Calculated properties

* wurtzite SnC, (11-20) slab, H-passivated thin film, t = 7.1 Å: DFT (LDA) computed min. direct gap 2.714 eV
* cubic Na3Bi, (110) slab, 16.1-Å-thick slab: DFT-r2SCAN average nearest-neighbor distance 3.177 Å, geometric slab thickness excluding atomic radii 14.12 Å, minimum distance between any two atoms 3.109 Å
* Al5 As1 Sb4 (R3m), (11-20) slab, 6.4-Å-thick slab: PET-OMat-S (machine-learned potential) surface formation energy 0.56 J m⁻²
* cubic SnTe: DFT-PBEsol polycrystalline longitudinal sound velocity 3.711 km s⁻¹, polycrystalline transverse sound velocity 2.192 km s⁻¹, Debye temperature derived from elastic moduli 230.4 K [experiment: longitudinal speed of sound 3.23 km/s (298 K), transverse speed of sound 1.838 km/s, Debye temperature 132 K (cubic)]
* Cd5 Se3 Te3 Zn1 (Cm): DFT-PBEsol harmonic average of the effective mass of holes over crystal directions 0.136 m0
* C1 Hf1 K4 S6 (Imm2): DFT-r2SCAN volume 28.9 Å³/atom
* Bi1 Sb1 Te3, neutral vacant Te site (Va_Te) (next to 3 Bi and 3 Sb) in a sheet, 35 atoms/cell: DFT-HSE06 (remark: doubtful) VBM depth below vacuum 5.15 eV
* LT-TiPtGe, (110) slab, 10.4-Å-thick slab: DFT (LDA) average nearest-neighbor distance 2.492 Å, geometric slab thickness excluding atomic radii 8.314 Å, minimum distance between any two atoms 2.449 Å
* WAsBr (P63mc): rev-vdW-DF2 E_form -0.09 eV atom⁻¹
* Ge1 Si1 (Iba2), (100) slab, H-passivated thin film, t = 10.2 Å: rev-vdW-DF2 VBM depth below vacuum 4.27 eV
* Pb1 S2 Sn1 (Amm2), (010) slab, 6.2-Å-thick slab: DFT-PBEsol surface formation energy 0.51 J m⁻²
* Cl8 Hf1 Zr1 (P2): r²SCAN+D3(BJ) density ρ 3.396 g/cc, average nearest-neighbor distance 2.380 Å, length of lattice vector a 6.195 Å, b 7.332 Å, c-axis length 6.300 Å, lattice parameter β (conventional cell) 109.0 °
* C1 N1 Nb1 Ta1 (Pm), neutral vacant Nb site (Va_Nb) (site 1 of 3), 24 atoms/cell: DFT-PBEsol N(E) within ~0.4 eV of EF 0.337 states/eV per atom
* Ca1 O4 S1 (F-43m), (110) slab, 6.0-Å-thick slab: PBEsol+D3(BJ) conduction band minimum below the vacuum level 2.07 eV
* RhSi (P21/c): DFT-PBE volume 13.4 Å³/atom [experiment: volume 13.04 Å³/atom (diffraction)]
* LiPd2Tl (I4/mmm): LAK N(E) within ~0.4 eV of EF 0.268 states/eV per atom
* Ag3 Sb1 (Pmm2), substitutional Cd on the Ag site (Cd_Ag) (site 3 of 3), substitution level 1/24: LAK N(E) within ~0.4 eV of EF 0.262 states/eV per atom
* CaNiGeH (P4/nmm): DFT-PBEsol E_form -0.57 eV atom⁻¹
* Ag1 Cr1 S2 (R3m), (11-20) slab, 6.9-Å-thick slab: DFT-PBE net spin moment 0.75 μB per atom
* Sb2 Se1 Te2 (C2/m), (010) slab, 6.3-Å-thick slab: DFT-PBEsol surface formation energy 0.36 J m⁻²
* Fe2 Mn1 Ni7 Pd2 (Pm), substitutional Al on the Ni site (Al_Ni) (site 5 of 7), 7.14% Al doping: DFT-PBE length of lattice vector a 5.223 Å, b 3.588 Å, c-axis length 8.234 Å, avg. dopant–NN distance (12 neighbors) 2.597 Å, volume change per atom 0.981 %
* Co3 Pd2, thin (001)-oriented layer, slab thickness ca. 8 Å, Miller indices {210} in the underlying cubic lattice, Cu substitution at the outermost Pd positions: WC net spin moment 1.12 μB per atom
* In1 N4 Sc2 Y1 (I-4m2), neutral vacant In site (Va_In), -0.75% biaxial strain in the (001) plane, 40-atom supercell: DFT-PBEsol average outward displacement of the defect's nearest neighbors 0.120 Å, maximum change in position of a host atom 0.132 Å
* InGa2AlO6 (Cm), neutral Al-on-Ga antisite (6-fold site), 30-atom cell, from the pure elements: DFT-r2SCAN formation enthalpy -3.01 eV
* Mo1 S8 W3, 2D form: DFT-HSE06 conduction band minimum below the vacuum level 3.76 eV
* TiCo6Ge6 (P6/mmm): rSCAN (remark: doubtful: it includes the strain energy of another functional's geometry) E_form -0.17 eV atom⁻¹
* Si4 Ti1 Zr1 (Amm2), substitutional Ge on the Si site (Ge_Si) (site 4 of 4), substitution level 1/20: DFT-r2SCAN N(E) within ~0.4 eV of EF 0.265 states/eV per atom
* Cs1 I6 Pt1 Rb1 (F-43m): DFT-PBEsol Hill-averaged shear modulus GH 5.97 GPa, VRH Young's modulus 15.34 GPa, highest Γ-point phonon frequency of the simulation cell 182.5 1/cm, alloy formation enthalpy from the Fm-3m parent compounds Rb2PtI6 and Cs2PtI6 0.501 meV per atom, Voigt-Reuss-Hill Poisson ratio ν_VRH 0.285, polycrystalline longitudinal sound velocity 1.893 km s⁻¹
* S1 Ti1 (P-6m2): DFT-PBEsol mean Fermi velocity ⟨vF⟩ 2.508 10⁵ m/s
* Fe2 S1 Se1 (P21/m): DFT (LDA) (remark: doubtful) N(E) within ~0.2 eV of EF 0.642 states/eV per atom
* Ge3 S1 Se3 Sn1 (R3m), neutral vacant Se site (Va_Se) (site 2 of 3), 32 atoms/cell: DFT-r2SCAN average outward displacement of the defect's nearest neighbors -0.134 Å, maximum change in position of a host atom 0.321 Å
* 2H-AlP: DFT-HSE06 computed largest energy gap near the Fermi level 2.750 eV, computed HOMO-LUMO gap 2.750 eV [experiment: AlP (zincblende, F-43m): band gap 2.45 eV (298 K, indirect)]